[HSE06+BSE] ferroelectric orthorhombic hafnia: binding energy of the lowest direct exciton = 0.583 eV, energy of the lowest bright exciton = 5.676 eV, refractive index at 589 nm with excitons = 2.254; vs experimental value: HfO2 (phase not stated): refractive index 1.95 (infrared)
[DFT-PBEsol] Sc4Sb3Se (Pm-3m): formation energy = -1.16 eV per atom
[rSCAN] 2H-silicon carbide (P6_3mc), uniaxial [1-100] strain of +2.4%: energy relative to the unstrained cell = 9.169 meV/atom, uniaxial stress, positive in tension = 11.95 GPa
[DFT-HSE06] Pd2AlSn3 (Pn-3m): shear modulus (Hill average) = 27.52 GPa, Young's modulus (Hill average) = 75.26 GPa, highest zone-centre vibration of the computed cell = 190.3 cm⁻¹, Poisson's ratio (Hill average) = 0.367, longitudinal speed of sound in a polycrystal = 4.100 km/s, transverse speed of sound in a polycrystal = 1.878 km/s
[DFT-HSE06] CaCu2SiS4 (I-42m): computed smallest direct gap = 3.252 eV, hole mass (harmonic mean over directions) = 0.763 m_e
[DFT-r2SCAN] AgSb3S6 (C2/m): mean distance from the Sb site to its first shell of neighbours = 2.848 Å
[SevenNet-0 (machine-learned potential)] Zr3Ta2AlC2 (P3m1): volume = 17.0 Å³ per atom
[DFT-HSE06] cubic antiperovskite Li3SH: computed band gap = 5.33 eV
[DFT-HSE06] Mg2AsSbO6 (R-3) (remark: doubtful: it includes the strain energy of another functional's geometry): formation energy = -1.79 eV per atom
[PET-OMAD-S (machine-learned potential)] infinite-layer SrCuO2, sheared by +6.75% between the [110] and [001] axes: energy relative to the unstrained cell = 9.081 meV/atom, shear stress = 3.406 GPa
[DFT (LDA)] cadmium germanium phosphide chalcopyrite, +1% isotropic strain within the (001) plane: volume = 22.0 Å³ per atom; vs experimental value: unstrained CdGeP2 (I-42d): volume 22.15 Å³/atom (diffraction)
[PET-OMAD-S (machine-learned potential)] Mg2ZnO3 (P-6m2), +2% isotropic strain within the (0001) plane: mean lattice thermal conductivity at 300 K = 20.72 W/(m K), lattice thermal conductivity across the c axis at 300 K = 17.60 W/(m K), lattice thermal conductivity along the c axis at 300 K = 26.96 W/(m K), mean lattice thermal conductivity at 300 K with a single isotope of each element = 21.24 W/(m K)